{"compound": "MgTiCu2", "space_group": "P4/mmm, #123", "method": "DFT-PBEsol", "bulk modulus B_0 [GPa]": 98}
{"compound": "Sr5Se4Te", "space_group": "Immm, #71", "system": "ε = +3.6% along [001], all other strain components zero", "method": "optB88-vdW", "strain-induced change in total energy [meV per atom]": 9.768, "uniaxial normal stress (compression negative) [GPa]": 2.639}
{"compound": "YAuCuSi2", "space_group": "I-4m2, #119", "method": "hybrid DFT (HSE06)", "electronic density of states near the Fermi level (within about 0.2 eV) [states/eV per atom]": 0.166, "shear modulus (VRH average) [GPa]": 72.43, "isotropic Young's modulus in the Voigt–Reuss–Hill (VRH) scheme [GPa]": 181.7, "single-crystal elastic constant C11 [GPa]": 205.2, "single-crystal elastic constant C12 [GPa]": 64.68, "single-crystal elastic constant C13 [GPa]": 86.97}
{"compound": "SiGe7", "space_group": "Pmm2, #25", "method": "DFT-PBEsol", "remark": "without LO-TO splitting", "highest Γ-point phonon frequency [cm^-1]": 385}
{"compound": "Zr3Cu", "space_group": "P4/mmm, #123", "method": "optB86b-vdW", "enthalpy of formation [eV per atom]": -0.10}
{"compound": "GaAlO3", "space_group": "R-3, #148", "method": "DFT (r2SCAN)", "enthalpy of formation [eV per atom]": -2.73}
{"compound": "MgTi2C", "space_group": "R3m, #160", "method": "rSCAN", "remark": "doubtful: it includes the strain energy of another functional's geometry", "enthalpy of formation [eV per atom]": -0.56}
{"compound": "TaPSe", "space_group": "Immm, #71", "method": "DFT (r2SCAN)", "V/N [A^3/atom]": 17.5}
{"compound": "BaLaNi2Bi2", "space_group": "P-3m1", "method": "DFT-PBEsol", "bulk modulus B_0 [GPa]": 62}
{"compound": "ZrSe5", "space_group": "Cmcm, #63", "system": "ε = -2.4% along [001], all other strain components zero", "method": "rVV10", "remark": "without LO-TO splitting", "highest Γ-point phonon frequency [cm^-1]": 283}
{"compound": "Sc2GaAlN4", "space_group": "P2/m, #10", "system": "+1% strain applied along the [100] axis", "method": "DFT (r2SCAN)", "strain-induced change in total energy [meV per atom]": 1.027, "uniaxial normal stress (compression negative) [GPa]": 3.385}
{"compound": "Pt3Mg", "space_group": "Pm-3m, #221", "method": "PET-MAD-S 1.6 (machine-learned potential)", "lowest optical phonon frequency at Γ (imaginary shown as negative) [cm^-1]": 113.4}
{"compound": "BVO4", "space_group": "I-4, #82", "method": "hybrid DFT (HSE06)", "remark": "without LO-TO splitting", "highest Γ-point phonon frequency [cm^-1]": 1125}
{"compound": "KGdTe2", "space_group": "R-3m", "method": "r²SCAN+SOC", "maximum spin magnetic moment on a single atom [μ_B]": 6.782, "magnitude of the largest atomic orbital magnetic moment [μ_B]": 0.010}
{"compound": "RuIn2", "space_group": "P4/mmm", "method": "rSCAN", "V/N [A^3/atom]": 21.1}
{"compound": "3R-NbS2", "system": "sheared by +2.25% between the [11-20] and [1-100] axes", "method": "rVV10", "electronic density of states near the Fermi level (within about 0.2 eV) [states/eV per atom]": 0.984, "average Fermi velocity [10⁵ m/s]": 2.084, "strain-induced change in total energy [meV per atom]": 1.673, "shearing stress (τ) [GPa]": 1.187}
{"compound": "Ta2NbSi", "space_group": "Ama2", "method": "PET-MAD-S 1.6 (machine-learned potential)", "remark": "doubtful: the cell and its end members may not have kept one structure", "E_mix (ref. Nb3Si and Ta3Si, both Pm-3n) [meV per atom]": 10.17}
{"compound": "RbCaSbCl6", "space_group": "P312", "method": "DFT-PBEsol", "bulk modulus B_0 [GPa]": 13}
{"compound": "HfZnNi", "space_group": "I4mm, #107", "method": "AM05", "electronic density of states near the Fermi level (within about 0.2 eV) [states/eV per atom]": 0.628, "average Fermi velocity [10⁵ m/s]": 2.495}
{"compound": "NaGeSb", "space_group": "P63mc, #186", "system": "under biaxial strain of +1% in the (0001) plane", "method": "r²SCAN+SOC", "strain-induced change in total energy [meV per atom]": 1.444, "mean in-plane normal stress in the tension-positive convention [GPa]": 0.804}
{"compound": "ScZrTi2Sb2", "space_group": "I4mm, #107", "method": "hybrid DFT (HSE06)", "enthalpy of formation [eV per atom]": -0.78}
{"compound": "Rb2CuAuO4", "space_group": "Amm2, #38", "method": "DFT-PBEsol", "bulk modulus B_0 [GPa]": 33}
{"compound": "ZrIn3", "space_group": "I4/mmm, #139", "system": "under biaxial strain of -1.2% in the (001) plane", "method": "HSEsol", "lowest optical phonon frequency at Γ (imaginary shown as negative) [cm^-1]": 82.44}
{"compound": "La2InSi", "space_group": "Amm2, #38", "method": "BEEF-vdW", "enthalpy of formation [eV per atom]": -0.55}
{"compound": "Ca2SnGeSe4", "space_group": "P2/m, #10", "system": "under biaxial strain of -0.75% in the (001) plane", "method": "MACE-MPA-0 (machine-learned potential)", "strain-induced change in total energy [meV per atom]": 0.741, "mean in-plane normal stress in the tension-positive convention [GPa]": -0.600}
{"compound": "elpasolite K2LiAlH6", "method": "r²SCAN+D3(BJ)-ATM", "V/N [A^3/atom]": 11.5}
{"compound": "Ti6InGaN2", "space_group": "Fm-3m, #225", "method": "DFT-PBEsol", "polycrystalline shear wave velocity [km s⁻¹]": 2.245, "Θ_D (elastic) [K]": 315.6}
{"compound": "CuGa4AlTe8", "space_group": "P-42m, #111", "method": "HSEsol", "computed minimum direct band gap [eV]": 0.908}
{"compound": "delta′-NbN", "space_group": "P63/mmc", "system": "at 5 GPa", "method": "PET-OMAD-S (machine-learned potential)", "shear modulus (VRH average) [GPa]": 179.4, "isotropic Young's modulus in the Voigt–Reuss–Hill (VRH) scheme [GPa]": 452.5, "single-crystal elastic constant C11 [GPa]": 535.5, "single-crystal elastic constant C12 [GPa]": 214.2, "single-crystal elastic constant C13 [GPa]": 196.8, "single-crystal elastic constant C33 [GPa]": 555.7, "measured": "NbN (hexagonal epsilon, P63/mmc) at ambient pressure: shear modulus 201 GPa (ceramic, 300 K, ultrasonic measurements); NbN (ε, hexagonal, P63/mmc) at ambient pressure: Young's modulus 480 GPa"}
{"compound": "Pt", "space_group": "I4/mmm, #139", "method": "hybrid DFT (HSE06)", "electronic density of states near the Fermi level (within about 0.2 eV) [states/eV per atom]": 0.881, "average Fermi velocity [10⁵ m/s]": 8.151}
{"compound": "Mg6IrCu2", "space_group": "P-3m1, #164", "method": "PET-OMAD-S (machine-learned potential)", "V/N [A^3/atom]": 17.0}
{"compound": "Pb5S4Se", "space_group": "R-3m", "method": "DFT-PBEsol", "remark": "without LO-TO splitting", "highest Γ-point phonon frequency [cm^-1]": 230}